Simulation summary

| compound | symmetry | system | method | remark | result | experiment |
|---|---|---|---|---|---|---|
| HfZr2Ti2O10 | R3m | at 15 GPa | r2SCAN | - | calculated smallest direct gap 2.316 eV | - |
| V₂NbTiN₄ | P4/mmm, No. 123 | -1% (110) biaxial strain | PET-MAD-S 1.6 (machine-learned potential) | - | volume 9.3 Å³/atom | - |
| CuCoO₄ | I4₁md, No. 109 | external pressure of 4 GPa | MS0 | doubtful: the run may have ended in a false, metastable or unconverged electronic or spin state | net magnetic moment 0.43 μB/atom | - |
| Sn₂Ge₃SSe₄ | R3m, No. 160 | -1.2% (101̄0) biaxial strain | HSE06 | - | calculated smallest direct gap 0.410 eV; energy relative to the unstrained cell 1.521 meV/atom; mean in-plane stress, positive in tension -0.777 GPa | - |
| MgCdCu3Al | P63mc | - | HSE06 | - | volume 15.0 Å³/atom | - |
| Fe₂MoB₄ | Immm, No. 71 | - | PBEsol | - | lattice constant a 2.959 Å; lattice constant b 3.060 Å; lattice constant c 12.49 Å; density 7.370 g/cm³; mean distance to the nearest neighbour 1.929 Å | a = 2.984, b = 3.128, c = 12.7 Å (diffraction, on the paper's own axes) |
| AgMn₂Ta₃ | P4/mmm, No. 123 | - | PET-OMat-S (machine-learned potential) | without LO-TO splitting | highest zone-center phonon frequency 275 cm-1 | - |
| AuCu3 | I4/mmm | - | PET-OMat-S (machine-learned potential) | - | volume 13.4 Å³/atom | AuCu3 (Pm-3m): volume 13.08 Å³/atom (diffraction) |
| BiScNa₂Se₂S₂ | P2/m, No. 10 | +0.5% (001) biaxial strain | LC-ωPBE | - | calculated smallest direct gap 7.030 eV; median energy of the optical transitions 10.08 eV | - |
| Pb2Ti4O9F2 | C2/m | +2% biaxial strain in the (010) plane | GLLB-SC | - | hole mass (harmonic mean over directions) 2.986 m_e | - |
| ZnMg3S4 | P-43m | - | HSE06 | - | calculated smallest direct gap 4.306 eV | - |
| SnNiCo | P6̄2m, No. 189 | - | PBEsol+DMFT | - | calculated band gap 0.00 eV | - |
| CeSF | P6₃/mmc, No. 194 | - | r2SCAN | - | formation energy -3.25 eV/atom | - |
| dolomite-type MgCdC2O6 | R-3 | -3% uniaxial strain along [11-20] | r2SCAN | - | lattice constant c 15.73 Å; density 4.171 g/cm³; mean distance to the nearest neighbour 1.464 Å; shortest distance from Mg to its first shell of neighbours 2.042 Å; longest distance from Mg to its first shell of neighbours 2.087 Å; mean transverse strain 1.105 % | unstrained MgCdC2O6 (R-3): a = 4.777, c = 15.641 Å (diffraction) |
| Zr₂HfS₂Te₄ | Cm, No. 8 | -2.4% (001) biaxial strain | r2SCAN+D3(BJ) | - | longest distance from Zr to its first shell of neighbours 2.897 Å; strain normal to the (001) plane 1.365 % | - |
| HfVS₄ | I4̄, No. 82 | - | PBEsol | - | density of states within about 0.2 eV of the Fermi level 0.618 states/eV per atom; spin polarisation near the Fermi level 94.82 %; largest spin moment on one atom 0.870 μB | - |
| AlRu₃Mn₄ | Immm, No. 71 | - | PBEsol+DMFT | - | calculated band gap 0.00 eV | - |
| PbS₂ | I4/mcm, No. 140 | - | MS2 | doubtful: it includes the strain energy of another functional's geometry | formation energy -0.33 eV/atom | - |
| Cs2PdTeO6 | P-3m1 | - | r2SCAN-L | doubtful | hole mass (harmonic mean over directions) 5.697 m_e | - |
| Fe₃As₂O₈ | P1̄, No. 2 | - | r2SCAN | - | formation energy -1.36 eV/atom | - |
| V₂ZrSnSe₈ | P2/m, No. 10 | external pressure of 1 GPa | r2SCAN+D3(BJ) | - | lattice constant a 6.337 Å; lattice constant b 3.611 Å; lattice constant c 11.84 Å; density 5.783 g/cm³; mean distance to the nearest neighbour 2.592 Å; mean distance from the Sn site to its 6 nearest neighbours 2.677 Å | - |
| ScFeGe | I4/mmm | no spin | LDA | - | calculated band gap 0.00 eV | - |
| Sr2ZrHfO6 | P21/c | - | LDA | doubtful: it includes the strain energy of another functional's geometry | formation energy -3.93 eV/atom | - |
| IrCoSb₂O₈ | P1̄, No. 2 | -1.5% (010) biaxial strain | PBEsol | - | volume 11.0 Å³/atom | - |